DFT results

According to PET-OMat-S (machine-learned potential), Zn3Cd4S7 (R3m, #160) has an energy of formation of -0.69 eV per atom.

As measured, NdIr2 (Fd-3m) has a formation enthalpy of -202.8 kJ/mol (powder, direct synthesis calorimetry). According to PBEsol, NdIr2 (Fd-3m) has an energy of formation of -0.72 eV per atom.

At the r2SCAN+rVV10 level, Sn2Co2Ni (P3m1, #156) shows an energy of formation of 0.09 eV per atom.

According to r2SCAN+SOC, Ti3InB4 (Pmmm) has an energy of formation of -0.82 eV per atom.

At the r2SCAN-L level, GeSi4C4Sn (P3m1, #156) shows an energy of formation of 0.24 eV per atom.

In the lab, ZnSnAs2 (I-42d) shows a formation enthalpy of -58.6 kJ/mol. According to LDA, ZnSnAs2 (R3m) (remark: doubtful: it includes the strain energy of another functional's geometry) has an energy of formation of -0.11 eV per atom.

According to SevenNet-0 (machine-learned potential), NbTaCa2O7 (Cm, #8) has an energy of formation of -2.99 eV per atom.

According to OFR2, Ta2ZrN3 (Ima2) (remark: doubtful: it includes the strain energy of another functional's geometry) has an energy of formation of -1.54 eV per atom.

At the SOGGA level, K3ZnF6 (P-1) shows an energy of formation of -2.35 eV per atom.

At the optPBE-vdW level, Mo2Si (I4/mcm, #140) shows an energy of formation of -0.23 eV per atom.

According to PBEsol, Bi2Ti3 (R-3m, #166) has an energy of formation of -0.24 eV per atom.

According to RPA@r2SCAN, Al2SrC2 (P-3m1, #164) has an energy of formation of -0.29 eV per atom.

At the r2SCAN+D3(BJ)-ATM level, GaAlS3 (Cc, #9) (remark: doubtful: it includes the strain energy of another functional's geometry) shows an energy of formation of -1.09 eV per atom.

At the MS-B86bl level, Zr2Lu3Sc (P-62m, #189) (remark: doubtful: it includes the strain energy of another functional's geometry) shows an energy of formation of 0.03 eV per atom.

According to HSE06, Ca3CuSn2 (P4/mmm) has an energy of formation of -0.44 eV per atom.

According to MACE-MPA-0 (machine-learned potential), Al2InAs2Sb (Cm, #8) has an energy of formation of -0.27 eV per atom.

According to BEEF-vdW, Zn3IrSc4 (P4/mmm, #123) has an energy of formation of -0.56 eV per atom.

According to vdW-DF3-opt2, In3As2 (R-3m, #166) has an energy of formation of -0.08 eV per atom.

According to HSE06, WV (Pm-3m) has an energy of formation of -0.10 eV per atom.

At the PBEsol level, BiAl2SbTe4 (P2/m, #10) shows an energy of formation of -0.12 eV per atom.

According to LDA, IrRuMoMg (F-43m, #216) has an energy of formation of -0.08 eV per atom.

According to vdW-DF-C09, TiZrCl4F2 (I4/mmm, #139) (remark: doubtful: it includes the strain energy of another functional's geometry) has an energy of formation of -2.40 eV per atom.

According to HSE06, ZrMoS4 (Pmmn) (remark: doubtful: it includes the strain energy of another functional's geometry) has an energy of formation of -1.09 eV per atom.

At the LDA level, HgCd4Se5 (I-4) (remark: doubtful: it includes the strain energy of another functional's geometry) shows an energy of formation of -0.46 eV per atom.